First-principles data

Task: estimate the SCAN result for Cs3TlF6 (I4/mmm).
Answer: calculated VBM–CBM gap 3.8 eV

Task: estimate the r2SCAN+rVV10 result for Ru2RhNi2Al5 (R-3m).
Answer: calculated VBM–CBM gap 0.0 eV

Q: What does LDA give for BaGe3Te4 (Pm)?
A: The calculated VBM–CBM gap is 0.5 eV.

Task: estimate the MVS result for Sc3Ag3Te2Se4 (C2/m).
Answer: calculated VBM–CBM gap 1.0 eV

Task: estimate the HSE result for Ag2MgSiO4 (I-4) (external pressure of 4 GPa).
Answer: calculated VBM–CBM gap 2.4 eV

Q: What does GW (G₀W₀@HSE06) give for C7H5P (Pc)?
A: The calculated VBM–CBM gap is 5.3 eV.

Q: What does LDA give for SrHgGeSe4 (Ama2) (at 2 GPa)?
A: The calculated VBM–CBM gap is 1.0 eV.
Experimentally, SrHgGeSe4 (Ama2) at ambient pressure has a band gap of 2.42 eV (powder).

Q: What does SCAN give for NaNCO (R3m)?
A: The calculated VBM–CBM gap is 4.9 eV.

Q: What does HISS give for InSe (C2/m) (-1% uniaxial strain along [100])?
A: The calculated VBM–CBM gap is 2.1 eV.
When InSe (phase not stated) is measured, the band gap is 1.27 eV (single crystal, n-type, long-wavelength photoresponse cut-off, photocurrent spectrum cut-off).

Task: estimate the HSEsol result for Lu2SbO2 (I4/mmm).
Answer: calculated VBM–CBM gap 0.0 eV

Q: What does MS0 give for Mn2Ag5Ga (P2/m)?
A: The calculated VBM–CBM gap is 0.0 eV.

Task: estimate the HSE result for Hf4Ni3Zn (P4/mmm).
Answer: calculated VBM–CBM gap 0.0 eV

Task: estimate the TM result for Pb2SnSiSb4 (I-4) (external pressure of 4.5 GPa).
Answer: calculated VBM–CBM gap 0.0 eV

Q: What does rVV10 give for Zr2S3Se (Fmm2) (external pressure of 4 GPa)?
A: The calculated VBM–CBM gap is 0.0 eV.

Q: What does HSE give for CaPt6B2 (P6/mmm) (external pressure of 3 GPa)?
A: The calculated VBM–CBM gap is 0.0 eV.

Q: What does HSE give for Cd2Hg2Zn4SeS7 (Pm) (+3% shear strain between [010] and [001])?
A: The calculated VBM–CBM gap is 1.7 eV.

Q: What does HSE give for Ga6NAs5 (P3m1) (in the unit cell of Ga6NP5)?
A: The calculated VBM–CBM gap is 0.0 eV.

Q: What does revM11 give for MgZn3Hg2Te6 (C2) ((001) biaxial strain, ε = +0.8%)?
A: The calculated VBM–CBM gap is 5.5 eV.

Task: estimate the r²SCAN result for CoP2O6 (cobalt(II) metaphosphate) (P-31m) (remark: not the ground state).
Answer: calculated VBM–CBM gap 1.6 eV

Q: What does HSE give for In3GaAs3P (P4/mmm) ((001) biaxial strain, ε = +1.2%)?
A: The calculated VBM–CBM gap is 0.0 eV.

Task: estimate the LDA result for CaZn (P4/mmm).
Answer: calculated VBM–CBM gap 0.0 eV

Q: What does HSE give for ZrNb2Ti3Ge2Si (Amm2)?
A: The calculated VBM–CBM gap is 0.0 eV.

Q: What does r2SCANh give for Sn2As2Te5 (P-3m1) ((0001) biaxial strain, ε = -1%) (remark: doubtful)?
A: The calculated VBM–CBM gap is 0.5 eV.

Task: estimate the GW (G₀W₀@r2SCAN) result for CsNbI5Cl (P1) (in the unit cell of RbNbI5Cl).
Answer: calculated VBM–CBM gap 1.6 eV